Simulation summary

Task: estimate the PBEsol result for Ba2SrTi3O9 (No. 65) (under biaxial strain of -1.5% in the (001) plane) (remark: doubtful).
Answer: harmonic mean of the directional hole effective masses 1.214 mₑ

Task: estimate the r2SCAN+rVV10 result for MoSeTe (No. 187) (shear strain of +3% between the [11-20] and [0001] directions).
Answer: lowest zone-centre optic mode frequency (negative when imaginary) 22.17 cm^-1

Q: What does PET-OMat-S (machine-learned potential) give for Sr2TiSnO6 (Pmm2) (at 5 GPa)?
A: The volume per atom is 12.7 Å^3/atom.

Q: What does PBE give for SrFe2HfO6 (No. 155) (remark: not the ground state)?
A: The magnetic moment per atom is 0.61 μ_B/atom.

Q: What does PBE+U give for LiLuCr3O8 (P3m1)?
A: The cell length a is 5.817 angstrom and the cell length c is 4.879 angstrom.

Task: estimate the PBE result for YInN2 (No. 166) (remark: without LO-TO splitting).
Answer: highest-frequency Γ mode without LO–TO splitting 528 cm^-1

Task: estimate the r2SCAN result for NbWMoSi6 (No. 42).
Answer: mean density of states in a window of roughly ±0.2 eV centred on E_F 0.268 states/eV per atom

Task: estimate the MACE-MPA-0 (machine-learned potential) result for TiMoRu2 (No. 123).
Answer: ΔH_f -0.29 eV/atom

Q: What does PET-MAD-S 1.6 (machine-learned potential) give for GeSSe (No. 7)?
A: The Hill-averaged shear modulus G_H is 15.05 GPa, the Young's modulus (Voigt–Reuss–Hill average) is 36.93 GPa, the maximum zone-centre phonon frequency ω_max of the modelled cell is 384.2 cm^-1 and the energy difference ΔE with respect to the I212121 ordered configuration is 0.777 meV per atom.

Task: estimate the r2SCAN result for Co3VAlO6 (Cm).
Answer: magnetic moment per atom 0.00 μ_B/atom

Task: estimate the r2SCAN result for SnSi4C5 (P3m1) (remark: doubtful: it includes the strain energy of another functional's geometry).
Answer: ΔH_f -0.02 eV/atom

Task: estimate the PBEsol result for LaYAl2O6 (No. 121) (under biaxial strain of +1% in the (100) plane).
Answer: calculated band-gap energy 3.52 eV

In experiments on LiNbO3 (R3c), the smallest direct gap is 4.0 eV (single crystal, 298 K, direct transition).
Task: estimate the LDA result for lithium niobate (No. 127).
Answer: calculated minimum vertical band gap 2.083 eV

Measurements on LaAg2In (Fm-3m) find a volume of 22.90 Å³/atom (diffraction).
Q: What does PBEsol give for LaAg2In (No. 225)?
A: The volume per atom is 22.4 Å^3/atom.

Task: estimate the PBEsol result for ordered Sn0.5Si0.5O2 (No. 3) (under an applied pressure of 1.5 GPa).
Answer: longest Sn bond length in the first coordination shell 2.268 angstrom and volume change -4.147 %

Q: What does PBE give for InGa2N3 (R3) (-1.2% biaxial strain in the (0001) plane)?
A: The conduction-band effective mass is 0.09 mₑ.